Simulation summary

Q: What does r2SCAN give for Hf11Sn2N10 (#164)?
A: The V/N is 13.1 Å³ per atom.

Task: estimate the r2SCAN result for KZr2CO2 (#164).
Answer: V/N 13.9 Å³ per atom

Q: What does r2SCAN give for Li2MgHfO4 (I-4m2)?
A: The V/N is 9.8 Å³ per atom.

Q: What does r2SCAN give for AgCdVO4 (#62)?
A: The V/N is 13.4 Å³ per atom.
When it is measured, the volume is 13.29 Å³/atom (diffraction).